We ran DFT-PBEsol on rhombohedral SbI3 (space group R-3) and found that its volume is 41.2 Å³ per atom. Measurements on it find a volume of 42.20 Å³/atom (diffraction).

When CsCl-type YMg is calculated with DFT-r2SCAN, the volume is 27.7 Å³ per atom. When YMg (Pm-3m) is measured, the volume is 27.37 Å³/atom (diffraction).

When chromium monoarsenide (CrAs) (space group Pnma) is calculated with BLYP, the bulk modulus is 88 GPa.

When rock-salt calcium monoselenide is calculated with revTPSS, the volume is 26.1 Å³ per atom.